We ran DFT (r2SCAN) on LiBaAlSb2 (space group P3m1) and found that its volume is 30.2 Å3/atom.

When Cs2TlNiO4 (space group P-1, No. 2) is calculated with r²SCAN+U, the volume is 26.1 Å3/atom.

We ran DFT (r2SCAN) on Na(O2)2 (space group C2/m) and found that its volume is 12.9 Å3/atom.

When FeCrO4(OH) (space group P-1, No. 2) is calculated with DFT (r2SCAN), the volume is 11.5 Å3/atom.

When Cs3CoFeO5 (space group C222_1, No. 20) is calculated with r²SCAN+U, the volume is 20.7 Å3/atom.

When LaOsI (space group P-3m1, No. 164) is calculated with r²SCAN+rVV10, the volume is 31.6 Å3/atom.

We ran DFT (r2SCAN) on Ti2CuAlB5 (space group Cmcm) (no spin) and found that its volume is 9.1 Å3/atom.

We ran DFT (r2SCAN) on NaBaPdH3 (space group P6_3/mmc, No. 194) and found that its volume is 16.1 Å3/atom.

We ran hybrid DFT (HSE06) on V7O15 (space group P1, No. 1) and found that its volume is 14.4 Å3/atom.

When BaNdMo2O6 (space group P4/mmm, No. 123) (without spin polarization) is calculated with DFT-PBE, the volume is 13.1 Å3/atom.

When CsAl2F7 (space group R-3m, No. 166) is calculated with DFT-PBE, the volume is 35.0 Å3/atom.

We ran DFT (r2SCAN) on Cs4Na2Ir2O9 (space group Fmmm, No. 69) and found that its volume is 20.2 Å3/atom.

We ran r²SCAN+rVV10 on TlBiO2 (space group P-4) and found that its volume is 19.4 Å3/atom.

When RbLiS (space group P4/nmm, No. 129) is calculated with r²SCAN+rVV10, the volume is 23.1 Å3/atom. Experiment gives RbLiS (P4/nmm) a volume of 23.67 Å³/atom (diffraction).

We ran DFT-PBE on CrNiAs (space group P-62m, No. 189) and found that its volume is 13.5 Å3/atom. Experiment gives it a volume of 13.09 Å³/atom (diffraction).

When Ni3P4 (space group C2/m) is calculated with DFT-PBE, the volume is 13.1 Å3/atom.